Calculated properties

We ran DFT (PBE) on the indium gallium aluminum oxide InGa$_{2}$AlO$_{6}$ in R3, no. 146 (ε$_{biax}$ = +1.5% in the (0001) plane, all other strains zero) and found that its theoretical smallest valence-to-conduction band gap at the same k-point is 2.231 eV.
We ran DFT (PBE) on NiRhCo$_{2}$ intermetallic in P3m1, no. 156 and found that its net magnetization is 1.14 μB per atom.
We ran DFT-LDA on RuRhCo$_{2}$ intermetallic in P3m1, no. 156 ((0001) plane strained biaxially by -1.5%) and found that its net magnetization is 0.66 μB per atom.
When TiSiO$_{4}$ in Cmmm, no. 65 is calculated with DFT (r2SCAN), the electron band mass is 0.90 m0.
We ran PBE0 on Cu2InGaO4 in P-6m2 and found that its theoretical E$_{gap}$ is 2.38 eV.
When CaF2-type NiSi$_{2}$ ((001) plane strained biaxially by +1.5%) is calculated with GFN1-xTB (tight binding), the lowest q = 0 optical phonon frequency ν$_{opt}$ (minus sign if imaginary) is 160.8 1/cm.
When GaNbCS in R3m is calculated with optB88-vdW (remark: doubtful: it includes the strain energy of another functional's geometry), the E$_{f}$ is -0.36 eV atom⁻¹.
We ran HSE06@PBE on the tungsten molybdenum oxide W$_{2}$MoO$_{9}$ in Cmmm, no. 65 ((001) plane strained biaxially by +2.4%) and found that its theoretical smallest valence-to-conduction band gap at the same k-point is 2.409 eV.
We ran RPBE on the sodium copper selenide NaCuSe in P4/nmm, no. 129 (+2.4% [110] uniaxial strain, lateral dimensions fixed) and found that its lowest q = 0 optical phonon frequency ν$_{opt}$ (minus sign if imaginary) is 45.07 1/cm.
We ran DFT (r2SCAN) on TiSi$_{2}$O$_{6}$ in C222, no. 21 and found that its V/N is 15.6 A^3/atom.
When the lead zirconium titanium oxide Pb$_{3}$ZrTi$_{2}$O$_{9}$ in Cmmm, no. 65 is calculated with hybrid DFT (HSE06), the theoretical E$_{gap}$ is 3.29 eV.
When HfZr$_{2}$CN$_{2}$ in P3m1, no. 156 (P = 6 GPa) is calculated with DFT (PBE), the ΔV/V$_{0}$ is -2.305 %.
When the scandium indium nitride Sc$_{2}$InN$_{3}$ in Immm, no. 71 is calculated with GLLB-SC (remark: doubtful), the m$_{h}$* (harmonic average over directions) is 0.646 m0.
We ran Stillinger-Weber (force field) on ordered Zn0.25Hg0.75Se0.125S0.125Te0.75 in R3m, #160 and found that its V/N is 30.4 A^3/atom.
When Ca$_{2}$GeO$_{4}$ in Pbam, no. 55 is calculated with DFT (PBE), the electron band mass is 0.39 m0.
When the strontium hafnium titanium oxide Sr$_{2}$HfTiO$_{6}$ in Amm2, no. 38 ((001) plane strained biaxially by +1%) is calculated with DFT (PBEsol) (remark: doubtful), the m$_{h}$* (harmonic average over directions) is 1.345 m0.
Measurements on Ba2NiWO6 (Fm-3m) find a volume of 13.12 Å³/atom (diffraction). We ran DFT (PBEsol) on double perovskite Ba$_{2}$NiWO$_{6}$ and found that its V/N is 13.0 A^3/atom.
We ran SCAN on IrMn intermetallic in P4/mmm, no. 123 ((001) plane strained biaxially by +2.4%) and found that its density of states within about 0.4 eV of the Fermi energy is 1.012 states/eV per atom, its largest single-site spin moment (m$_{max}$) is 3.119 μB, its total energy per atom referenced to zero strain is 14.82 meV atom⁻¹ and its average of the two in-plane principal stresses (tension taken as positive) is 7.354 GPa.
We ran HSE06@PBE on a sheet of Pb2SSe (+2% biaxial strain in its plane) and found that its theoretical smallest valence-to-conduction band gap at the same k-point is 1.862 eV.
When CuPt-ordered InAlP$_{2}$ is calculated with MACE-MPA-0 (machine-learned potential), the V/N is 23.6 A^3/atom.
When the sodium lithium telluride NaLiTe$_{2}$ in P6$_{3}$/mmc, no. 194 is calculated with DFT-LDA (remark: without LO-TO splitting), the highest-frequency Γ mode without LO–TO splitting is 247 1/cm.
When the bismuth ruthenium oxide BiRuO$_{3}$ in R3c, no. 161 is calculated with MACE-MPA-0 (machine-learned potential), the lowest q = 0 optical phonon frequency ν$_{opt}$ (minus sign if imaginary) is 89.57 1/cm.
When NiCu intermetallic in R$\bar{3}$m, no. 166 (lattice parameters set to PtCu values) is calculated with DFT (PBE), the theoretical E$_{gap}$ is 0.00 eV.
We ran HSE06@PBE on the indium gallium aluminum nitride InGa$_{2}$Al$_{3}$N$_{6}$ in Cm, no. 8 (P = 8 GPa) and found that its theoretical smallest valence-to-conduction band gap at the same k-point is 3.400 eV.
We ran GFN1-xTB (tight binding) on SiGe in P6$_{3}$/mmc, no. 194 and found that its density of states within about 0.2 eV of the Fermi energy is 0.487 states/eV per atom, its Fermi velocity averaged over the Fermi surface is 6.343 10⁵ m/s and its total energy with respect to the P3m1 structure is 362.8 meV atom⁻¹.
When ScInAl2N4 in P3m1 (at 4.5 GPa) is calculated with DFT (PBEsol), the V/N is 12.3 A^3/atom.
When W$_{6}$Ag intermetallic in Fmmm, no. 69 ((100) plane strained biaxially by +1.6%) is calculated with DFT (PBEsol), the cell parameter a is 3.114 angstrom, the b lattice parameter is 4.507 angstrom, the length of lattice vector c is 32.22 angstrom, the D$_{calc}$ is 17.79 g/cm^3, the average nearest-neighbor distance is 2.724 angstrom and the min. Ag–1NN distance is 2.739 angstrom.
When TiNbAl2 in Pmmm (at 3 GPa) is calculated with DFT (PBE), the V/N is 16.2 A^3/atom.
When GaAs (F-43m) is measured, the bulk modulus is 75.5 GPa (zincblende, 300 K). We ran DFT (PBEsol) on zincblende GaAs in F$\bar{4}$3m, no. 216 and found that its bulk modulus B$_{0}$ is 69 GPa.
When the lithium indium selenide LiInSe$_{2}$ in P3m1, no. 156 is calculated with DFT (PBEsol), the V/N is 25.7 A^3/atom.
We ran PBE0 on Na5CoSO2 in P4/mmm (-1% biaxial strain in the (001) plane) and found that its largest single-site spin moment (m$_{max}$) is 1.942 μB.
When the hafnium titanium vanadium nitride HfTi$_{2}$V$_{3}$N$_{6}$ in C2/m, no. 12 (-2% strain applied along the [001] axis) is calculated with DFT (r2SCAN), the density of states within about 0.4 eV of the Fermi energy is 0.545 states/eV per atom, the total energy per atom referenced to zero strain is 6.840 meV atom⁻¹ and the tension-positive uniaxial stress is -11.64 GPa.